Computed values

DFT-r2SCAN run on ZrHf2CN2 in Fmmm finished: computed bandgap = 0.00 eV
vdW-DF2 run on cubic antiperovskite SnCa3O, ε_biax = -0.75% in the (111) plane finished: computed bandgap = 0.00 eV
HISS run on TiVCN in R3m, pressurized to 2.5 GPa finished: computed bandgap = 0.00 eV
DFT-HSE06 run on Ga2Na2S2TeSe in Pm, in the unit cell of In2Ga2S2TeSe finished: computed bandgap = 1.57 eV
DD-PBE0 run on SnFCl in P4/nmm finished: computed bandgap = 3.50 eV
HSE06+D3 run on TlBiCl6 in P312 finished: computed bandgap = 3.02 eV
WC run on NaAg3TiS4 in P-43m finished: computed bandgap = 1.36 eV
DFT-r2SCAN run on Cu3CoMg2 in R-3m finished: computed bandgap = 0.00 eV
DFT-HSE06 run on InGaSb2Te6 in Imm2 finished: computed bandgap = 0.00 eV
DFT-HSE06 run on CdNaCs2F6 in Fm-3m, ε_biax = +3.6% in the (001) plane finished: computed bandgap = 0.00 eV
DFT-PBEsol run on Cd3ZnSSe2Te in Amm2 finished: computed bandgap = 0.00 eV
DFT-r2SCAN run on AgHg2BSe4 in Pmn21 finished: computed bandgap = 0.46 eV
HISS run on SnSi3 in Cm finished: computed bandgap = 1.06 eV
DFT (LDA) run on L12 MnNi3, in the unit cell of Ni3Pd finished: computed bandgap = 0.00 eV [experiment: unstrained MnNi3 (ordered fcc, Pm-3m): band gap 0 eV (metallic, no gap)]
LDA (VWN) run on rocksalt strontium monoselenide in Fm-3m, ε_biax = -2.4% in the (001) plane finished: computed bandgap = 1.96 eV [experiment: unstrained SrSe (NaCl structure, Fm-3m): band gap 3.81 eV (2 K, indirect, X-Gamma)]
vdW-DF2 run on Zn4Li4AsP3 in Cm finished: computed bandgap = 0.49 eV
DFT-PBEsol run on BiYMn2O6 in R3 finished: computed bandgap = 0.00 eV
TASK run on SrCN2 in C2/m finished: computed bandgap = 5.79 eV
DSH run on SrCd2P2 in P-3m1 finished: computed bandgap = 1.37 eV [experiment: band gap 1.29 eV (a direct gap, at 298 K, by photoluminescence, on a powder)]
HSE12s run on AuPt4Ba in P-6m2 finished: computed bandgap = 0.00 eV
DFT-r2SCAN run on Zn2Mg2CdSe5 in R3m finished: computed bandgap = 1.82 eV
DFT-HSE06 run on Ba3Lu2O7 in I4/mmm, +2% biaxial strain in the (110) plane finished: computed bandgap = 0.00 eV
DFT-r2SCAN run on CuRbS in P63/mmc finished: computed bandgap = 0.73 eV
r²SCAN+rVV10 run on HfTi3Ga2N2 in P3m1 finished: computed bandgap = 0.00 eV